{"formula": "cubic dititanium carbide", "xc": "GGA-PBE", "cell volume per atom [Å³ per atom]": 13}
{"formula": "bcc silver", "experiment": "Ag (Fm-3m): volume = 17.05 Å³/atom (293 K, diffraction)", "xc": "MACE-MPA-0 (machine-learned potential)", "cell volume per atom [Å³ per atom]": 18}
{"formula": "trigonal AlBN2", "sg": "#156", "case": "under an applied pressure of 4.5 GPa", "xc": "PBE+D3(BJ)", "cell volume per atom [Å³ per atom]": 10}
{"formula": "B1 lanthanum monoselenide", "experiment": "volume = 27.82 Å³/atom (diffraction)", "xc": "MACE-MPA-0 (machine-learned potential)", "cell volume per atom [Å³ per atom]": 28}
{"formula": "cubic Ga4AsN3", "sg": "#215", "xc": "PET-OMAD-S (machine-learned potential)", "cell volume per atom [Å³ per atom]": 14}
{"formula": "orthorhombic PbZrSr2O6", "sg": "#38", "case": "under an applied pressure of 2 GPa", "xc": "GGA-PBEsol", "cell volume per atom [Å³ per atom]": 14}
{"formula": "ilmenite (FeTiO3)", "case": "under biaxial strain of -2.4% in the (0001) plane", "experiment": "unstrained FeTiO3 (R-3): volume = 10.53 Å³/atom (diffraction)", "xc": "DFT-LDA", "cell volume per atom [Å³ per atom]": 10}
{"formula": "tetragonal CoCaO2", "sg": "#123", "xc": "rigid-ion Morse (force field)", "remark": "doubtful: it relaxed to a cell whose proportions differ from the given one's by over 8%", "cell volume per atom [Å³ per atom]": 12}